DFT results

We ran LDA (VWN) on 8H-silicon carbide (P6$_{3}$mc) and found that its theoretical largest gap near E$_{F}$ is 1.727 eV and its theoretical electronic gap between occupied and empty levels is 1.727 eV. As measured, it has a band gap of 2.8 eV (8-layer polytype, optical).
When a neutral Sr-on-Ir antisite in Sr2CeIrO6 (P21/c) (40-atom cell, from the pure elements) is calculated with HSE06 (remark: doubtful: it includes the strain energy of another functional's geometry), the defect formation energy is -2.1 eV.
When substitutional Cd on the Ag site in silver indium diselenide (R-3m) (1 in 7) is calculated with r2SCAN+SOC (remark: doubtful: it includes the strain energy of another functional's geometry), the substitutional energy is -1.0 eV.
When Ru$_{2}$Ir$_{2}$Co(11-20) (R3m) (5.3 Å film) is calculated with r2SCAN (remark: doubtful), the theoretical bandgap energy is 0.0 eV.
When P substituting for N (site 2 of 2) in Ti4InN3 (P63/mmc) (4.17% P) is calculated with r2SCAN+D3(BJ)-ATM, the theoretical electronic gap between occupied and empty levels is 0.000 eV.
We ran r2SCAN+rVV10 on σ-nickel(II) pyrophosphate(010) (9.8 Å film) (remark: not the ground state) and found that its CBM depth below vacuum is 5.0 eV.
We ran TASK on Pd$_{3}$NiSi$_{2}$Ge$_{2}$ (Pm) and found that its density of states within about 0.4 eV of the Fermi energy is 0.271 states/eV per atom.
We ran PBEsol+DMFT on Sr$_{4}$Ir$_{2}$CoPt (Pm) and found that its theoretical bandgap energy is 0.0 eV.
When substitutional Er on the In site (site 2 of 2) in In$_{2}$Al$_{4}$N$_{5}$As (P3m1) (1 in 8) is calculated with PBEsol (remark: doubtful), the total magnetic moment per cell is 2.847 Bohr magnetons and the largest atomic spin magnetic moment is 2.658 Bohr magnetons.
When CaLaAuCu (F-43m) is calculated with r2SCAN, the lattice constant a is 7.290 Å.
When a neutral Ta-site vacancy in Ca$_{2}$TaPt$_{3}$Si$_{4}$ (P-4m2) (40-atom cell) is calculated with PBEsol, the density of states within about 0.4 eV of the Fermi energy is 0.444 states/eV per atom.
When CeTi2O6 (P-31m) is calculated with MACE-MPA-0 (machine-learned potential), the V/N is 12 A^3/atom. As measured, CeTi2O6 (C2/c) has a volume of 12.28 Å³/atom (diffraction).
We ran HSE06 on substitutional Zr on the Hf site in ordered Hf$_{0.5}$Ti$_{0.5}$In$_{0.5}$Al$_{0.5}$ (P4mm) (1 in 8) and found that its density of states within about 0.4 eV of the Fermi energy is 0.533 states/eV per atom.
We ran r2SCAN+D3(BJ) on TiSn$_{3}$NbS$_{10}$ (P3m1) and found that its lattice constant a is 3.559 Å and its c-axis lattice parameter is 29.45 Å.
When substitutional Nb on the Lu site (site 2 of 2) in X1-lutetium oxyorthosilicate (1 in 8) is calculated with r2SCAN, the substitutional energy is 4.7 eV.
When Pt$_{3}$PdNi$_{2}$Si$_{6}$ (Pmm2) is calculated with HISS, the V/N is 13 A^3/atom.
We ran PBEsol+DMFT on LiVSe$_{2}$(11-20) (R3m) (6.7 Å film) and found that its maximum PM-phase persistent d-shell moment is 0.233 Bohr magnetons and its largest instantaneous d-shell moment m$_{inst}$ is 1.787 Bohr magnetons.
When substitutional Cd on the Ag site in NbPd$_{9}$Ag$_{2}$ (P4/mmm) (1 in 4) is calculated with SOGGA, the density of states within about 0.4 eV of the Fermi energy is 0.833 states/eV per atom.
When ordered Cd$_{0.25}$Hg$_{0.125}$Zn$_{0.625}$S (Cm) is calculated with HSE06 (remark: doubtful: it includes the strain energy of another functional's geometry), the heat of formation is -0.8 eV/atom.
When HfZrRuRh (F-43m) is calculated with MACE-MPA-0 (machine-learned potential), the lowest ω$_{opt}$(Γ) (< 0 if imaginary) is 119.5 cm^-1.
When substitutional F on the O site (site 2 of 4) in CaTiGe$_{2}$O$_{7}$ (C2) (1 in 21) is calculated with r2SCAN, the substitutional energy is 0.5 eV.
When CuNiAl$_{3}$ (Cmcm) is calculated with PBEsol+DMFT, the maximum PM-phase persistent d-shell moment is 0.034 Bohr magnetons, the largest instantaneous d-shell moment m$_{inst}$ is 0.935 Bohr magnetons and the QP mass enhancement is 1.052.
When a neutral S vacancy (next to 2 Hf and 1 Pt) in HfPt4S4Se6 (C2/m) (30-atom cell) is calculated with PBE0-1/3, the theoretical largest gap near E$_{F}$ is 1.839 eV and the theoretical electronic gap between occupied and empty levels is 1.839 eV.
When Na$_{2}$H$_{4}$NiSe$_{2}$O$_{10}$ (P-1) is calculated with LDA+U, the largest atomic spin magnetic moment is 1.730 Bohr magnetons.
When substitutional vanadium on the Ta site (site 1 of 2) in Hf$_{3}$Ta$_{2}$NbC$_{6}$ (P3m1) (1 in 6) is calculated with HSE06, the density of states within about 0.4 eV of the Fermi energy is 0.205 states/eV per atom.
We ran SCAN+rVV10 on a neutral Ga-site vacancy in Ta$_{5}$GaSi$_{2}$ (I4/mcm) (32-atom cell, from the pure elements) (remark: doubtful: it includes the strain energy of another functional's geometry) and found that its defect formation energy is 4.6 eV.
We ran r2SCAN+D3(BJ)-ATM on the (100) surface of Sc4Ga2O (I4/mmm) (8.4 Å film) and found that its electron work function is 3.1 eV.
When Au$_{6}$AgSn$_{8}$(0001) (R-3) (12.5 Å film) is calculated with r2SCAN+SOC (remark: doubtful: it includes the strain energy of another functional's geometry), the surface energy σ is 0.3 J/m².
When a (100) film of CuAsSe2 (about 8 Å thick (on the ordered crystal's own axes)) is calculated with PBEsol, the ionization potential is 4.9 eV.
When a neutral Zr-on-Mg antisite defect in MgZr$_{3}$O (Pm-3m) (35-atom cell, from the pure elements) is calculated with BEEF-vdW, the defect formation energy is -0.5 eV.
When a neutral Sc-site vacancy (next to 7 Al, 1 In and 6 Sc) in Sc$_{6}$InAl$_{5}$ (Immm) (24-atom cell) is calculated with LDA, the density of states within about 0.4 eV of the Fermi energy is 0.666 states/eV per atom.
When substitutional Zr on the Ta site in D022 tantalum trialuminide (I4/mmm) (11.1% Zr) is calculated with r2SCAN, the lattice constant a is 3.845 Å, the c-axis lattice parameter is 8.558 Å, the mean dopant–neighbour distance over the 12 closest atoms is 2.846 Å and the lattice volume change on a per-atom basis is 1.146 %.